First-principles data

Within effective-mass theory with HSE06 parameters and dopant level, InP:Be ([Be] = 2×10¹⁴ cm⁻³, ε = +0.6%) is found to have an E_bind of 33.2 meV and a root mean square (RMS) radius of 2.98 nm.
LuCu2InO4 in No. 164 was studied in PBEsol, where its calculated density equals 7.14 g cm⁻³.
Within r2SCAN, ErZrRu2 in P4/mmm is found to have a formation energy per atom of -0.62 eV atom⁻¹.
LiBiMgCl6 in P312 was studied in r²SCAN+rVV10, where its formation energy per atom equals -1.74 eV atom⁻¹.
ZnO grown in a hydrogen ambient (10^0 bar, 900 °C, anion share 1) with Na at a doping level of 10^15.9 cm⁻³ was studied in VASP (PBEsol) (remark: hydrogen from H2 or its compound with the anion, whichever gives it the lower chemical potential), where its EF(300 K) equals 0.255 eV, its acceptor level above the valence band maximum equals 0.234 eV, its log₁₀ solid solubility (cm⁻³) equals 20.43 and its dopant supersaturation equals -1.32 eV.
Interstitial hydrogen (H_i) in MoB (molybdenum monoboride) in No. 141 was studied in r2SCAN, where its H binding energy (one added atom) equals -1.25 eV, its excess volume of the cell with one added H atom over the pristine cell equals 3.2 Å³ and its H-induced change in net cell magnetic moment (one atom added) equals 0.00 Bohr magnetons.
Within r2SCAN, NbIBr in No. 216 is found to have a volume per atom of 26.9 Å³/atom.
Within r2SCAN, Rb3Mg(PH2)2(PO4) in No. 2 is found to have a volume per atom of 21.4 Å³/atom.
Cs2ZnO2 in No. 139 was studied in r²SCAN+rVV10, where its volume per atom equals 26.0 Å³/atom.
a Σ5(310) V boundary containing B and C solutes was studied in VASP (PBEsol), where its grain-boundary energy γGB equals -1.37 J m-2, its energy change on solute segregation equals -2.14 eV per solute and its embrittling energy equals -1.40 eV per solute.
Within r2SCAN, La5Si3N9 in No. 64 is found to have a calculated density of 6.14 g cm⁻³, an energy above the convex hull of competing phases of -61 meV per atom and a cohesive energy of 6.10 eV atom⁻¹.
Within r2SCAN, Fe3Al in Fm-3m is found to have a maximum atomic magnetic moment μ_max of 2.64 Bohr magnetons, a μ_0M_s of 1.79 T, an abs(P(EF)) of 70 % and an energetic preference for ferromagnetism over the lowest-lying alternative ordering of 121 meV per magnetic atom. Experimentally, it has an ordered moment of 1.46 μB (D03, for Fe, Fe1 site) and a saturation magnetisation of 1.1 T (293 K).
SbO(AsO4) in Pnma was studied in r²SCAN+rVV10, where its calculated density equals 5.07 g cm⁻³, its energy above the convex hull of competing phases equals 19 meV per atom and its cohesive energy equals 4.29 eV atom⁻¹.
Within our DFT code (r²SCAN), Nb-doped WS2 (10^20.5 cm⁻³) grown at 1100 °C with an anion share of 0.77 (remark: an upper limit) is found to have a log10 of the compensating charge density in e/cm³ of 12.
A (001)-oriented surface of Ruddlesden-Popper Rb3Cd2Cl7 was studied in HSE06, with the vacuum from r²SCAN+rVV10, where its ionization energy I from DFT-HSE06 equals 6.92 eV and its depth of the HSE06 conduction band edge below the vacuum level at the most stable surface equals 2.99 eV.
ReMn2Rh3 in No. 123 was studied in r2SCAN, where its calculated density equals 12.04 g cm⁻³, its energy above the convex hull of competing phases equals 13 meV per atom, its cohesive energy equals 5.39 eV atom⁻¹ and its electronic density of states at the Fermi level N(EF) equals 0.60 per eV per atom.
KTiO2 in No. 166 (spin-paired calculation) was studied in PBE, where its calculated density equals 3.92 g cm⁻³, its cohesive energy equals 5.41 eV atom⁻¹ and its electronic density of states at the Fermi level N(EF) equals 0.66 per eV per atom.
LiRaAl4O6N in No. 186 was studied in HSE06, where its calculated band gap equals 6.33 eV.
Na2ZnGeO4 in No. 7 was studied in r2SCAN, where its volume per atom equals 13.2 Å³/atom. In the lab, it shows a volume of 13.26 Å³/atom (diffraction).
Na-doped Cu2O (10^16 cm⁻³) grown at 600 °C with an anion share of 0.2 was studied in our DFT code (r²SCAN), where its acceptor level above the valence band maximum equals 0.145 eV and its log10 of the compensating charge density in e/cm³ equals 13.69.
half-Heusler LiMgP in No. 216 was studied in r²SCAN+rVV10, where its calculated density equals 1.94 g cm⁻³, its energy above the convex hull of competing phases equals -91 meV per atom and its cohesive energy equals 3.22 eV atom⁻¹.
A (001)-oriented surface of InCrO4Cl in No. 85 was studied in r²SCAN+rVV10, where its semilocal ionization energy equals 8.45 eV and its electron affinity χ from a semilocal functional equals 5.92 eV.
Within our DFT code (PBEsol), Si: the Si(001) surface with 1 Al and 3 H added, structure 2608ea is found to have an energy relative to the initial configuration of 0.63 eV.
Within r²SCAN+rVV10, RaCu in No. 166 is found to have a magnetization M of 0.00 μB per atom.
Within our DFT code (PBEsol), Al2O3: α-Al2O3 with 1 C and 2 H added, structure 1d39ac is found to have an energy relative to the initial configuration of -6.99 eV.
Tl2CuRhCl6 in No. 87 was studied in r2SCAN, where its formation energy per atom equals -0.95 eV atom⁻¹.
LiCuO2 in No. 12 was studied in a learned potential, on slabs that it relaxed and DFT didn't, where its mean surface energy γ of the equilibrium morphology (slabs relaxed by ML force field, not by DFT) equals 0.71 J m-2, its area fraction of the dominant facet family in the Wulff shape (MLIP-relaxed slabs, no DFT relaxation) equals 52 %, its flatness of the equilibrium crystal shape from slabs relaxed with a machine-learning potential rather than DFT equals 2.22, its elongation of the Wulff construction from slabs optimized with a machine learning interatomic potential but not with DFT equals 1.88 and its equilibrium morphology sphericity (slabs optimised by ML potential, not by DFT) equals 0.72.
YCuCl4 in No. 88 was studied in r2SCAN, where its calculated density equals 3.70 g cm⁻³, its energy above the convex hull of competing phases equals 33 meV per atom and its cohesive energy equals 4.11 eV atom⁻¹.
BeGa2Br4 in P21 was studied in r²SCAN+rVV10, where its electron density-of-states effective mass equals 1.11 m₀, its minimum directional electron effective mass equals 0.54 m₀, its m*e along the heaviest axis equals 1.15 m₀, its splitting between the lowest and next conduction bands at the conduction band minimum equals 0.36 eV, its density of states effective mass of holes mdh equals 2.14 m₀ and its hole effective mass in the lightest direction equals 1.03 m₀.
ZnAl2S4 (zinc thioaluminate) in No. 1 was studied in HSE06, where its calculated band gap equals 3.47 eV. Measurements on ZnAl2S4 (spinel, Fd-3m) find a band gap of 3.42 eV.
LiScRu4Sb2 in No. 123 was studied in r2SCAN, where its volume per atom equals 15.2 Å³/atom.
Within RPBE, a (010)-oriented surface of Rh4Ga5 in No. 12 is found to have a RPBE-calculated carbon adsorption energy ΔE_C* of 3.23 eV, a CH3 adsorption energy (RPBE) of 0.98 eV and a difference in adsorption energy (C minus CH3) calculated with the RPBE functional of 2.24 eV.